First-principles data

## BaS (space group P6_3/mmc), started as wurtzite
RPBE results
remark: doubtful: it includes the strain energy of another functional's geometry
energy relative to the rock-salt phase: 62.41 meV atom⁻¹

## NiPSe3 (space group R3), -1.5% biaxial strain in the (0001) plane
rev-vdW-DF2 results
remark: doubtful: the gap is so narrow that the bands may be inverted
mh* (harmonic average over directions): 0.853 m_0

## Ag3Cu3Sn2 (space group Pm)
AM05 results
density of electronic states g(E) within roughly 0.2 eV on either side of the Fermi level: 0.236 states/eV per atom

## AsMn2O6Sb (space group R3m), +3% biaxial strain in the (0001) plane
PET-OMat-S (machine-learned potential) results
average volume per atom: 14.3 Å³ per atom

## orthorhombic NiSi (space group Pnma)
LDA results
first-shell Si bond distance (max.): 2.648 angstrom

## cubic BiK3
LDA results
average volume per atom: 35.7 Å³ per atom
observed: BiK3 (P63/mmc): volume 45.17 Å³/atom (diffraction)

## AgO (space group P4_2/mmc), +1.6% biaxial strain in the (001) plane, other dimensions held
PBE results
density of electronic states g(E) within roughly 0.2 eV on either side of the Fermi level: 0.436 states/eV per atom
average Fermi velocity: 3.603 10⁵ m/s
total energy per atom referenced to zero strain: 4.647 meV atom⁻¹
mean in-plane stress σ∥ (positive = tensile): 2.855 GPa

## B2 TiZn (space group Pm-3m)
AM05 results
average volume per atom: 14.8 Å³ per atom

## SSeZr (space group P3m1)
rev-vdW-DF2 results
average volume per atom: 24.0 Å³ per atom

## cubic CaO3Ti
PBE results
average volume per atom: 11.7 Å³ per atom
observed: CaO3Ti (Pnma): volume 11.18 Å³/atom (298 K, diffraction)

## BiGe2SbTe5 (space group R3m)
vdW-DF-cx results
average volume per atom: 31.6 Å³ per atom

## Pb3ZnS2Se2 (space group Cm)
r2SCAN results
Pb-site bond length averaged over the 4 nearest neighbours: 2.911 angstrom

## InGaAs2 (space group P3m1), -1.6% biaxial strain in the (0001) plane
PBEsol results
lowest q = 0 optical phonon frequency ν_opt (minus sign if imaginary): 34.07 cm⁻¹

## Mg2Pb (space group Fm-3m), +2% uniaxial strain along [110]
r2SCAN+D3(BJ) results
density of electronic states g(E) within roughly 0.2 eV on either side of the Fermi level: 0.044 states/eV per atom
total energy per atom referenced to zero strain: 2.294 meV atom⁻¹
uniaxial stress (+ tensile, − compressive): 1.368 GPa

## Al4Bi2O9 (space group Pbam), +2% biaxial strain in the (001) plane
PBEsol results
electron band mass: 0.57 m_0

## Cd5S3Se2 (space group I-4m2)
LDA results
calculated direct band gap: 0.493 eV

## FeRu (space group Cm), +1% biaxial strain in the (001) plane
MACE-MPA-0 (machine-learned potential) results
total energy per atom referenced to zero strain: 1.846 meV atom⁻¹
mean in-plane stress σ∥ (positive = tensile): 2.263 GPa

## beta-InSe
rev-vdW-DF2 results
compression modulus: 26 GPa
observed: InSe (R3m): bulk modulus 34.6 GPa (the Reuss average, a lower bound, from the elastic constants)

## NaLiClBr (space group R3m), -2.25% uniaxial strain along [0001]
HSE06@PBE results
calculated direct band gap: 5.710 eV

## AgAsNiO4 (space group Cmcm)
r2SCAN results
maximum atom-resolved spin moment: 1.720 μ_B

## TiN (space group P63/mmc), on the lattice of ZrN
r2SCAN results
density of electronic states g(E) within roughly 0.2 eV on either side of the Fermi level: 0.485 states/eV per atom

## BiSbTe3 (space group Cm)
r2SCAN+D3(BJ) results
enthalpy of formation: -0.20 eV atom⁻¹

## Ga3InO6 (space group R3), -0.75% uniaxial strain along [0001]
HSE06@PBE results
calculated bandgap: 3.80 eV
observed: (In0.25Ga0.75)2O3 (alloy): band gap 4.55 eV (film)

## Au2O3 (space group Fdd2)
PET-MAD-S 1.6 (machine-learned potential) results
average volume per atom: 13.2 Å³ per atom
observed: volume 12.95 Å³/atom (diffraction)

## GaNPSb (space group Pm), +0.75% uniaxial strain along [001]
PBEsol results
average volume per atom: 18.6 Å³ per atom

## Cd2MgSe3 (space group I-4m2)
rSCAN results
remark: doubtful: it includes the strain energy of another functional's geometry
enthalpy of formation: -0.98 eV atom⁻¹

## Al3InLa2 (space group Pmm2), -2% biaxial strain in the (001) plane
PBEsol results
density of electronic states g(E) within roughly 0.2 eV on either side of the Fermi level: 0.526 states/eV per atom
total energy per atom referenced to zero strain: 8.598 meV atom⁻¹
mean in-plane stress σ∥ (positive = tensile): -2.873 GPa

## FeNi3Pt4 (space group P4mm)
PBEsol results
average volume per atom: 13.0 Å³ per atom

## C2Si3Sn (space group P321)
r2SCAN results
average volume per atom: 14.7 Å³ per atom

## Pb2GaVO6 (space group P4/mmm)
PBEsol results
average volume per atom: 11.6 Å³ per atom

## O6Sr2TiZr (space group Fm-3m)
HSE06 results
calculated bandgap: 3.91 eV

## Ta5NbC2N4 (space group Cm)
r2SCAN results
density of electronic states g(E) within roughly 0.4 eV on either side of the Fermi level: 0.214 states/eV per atom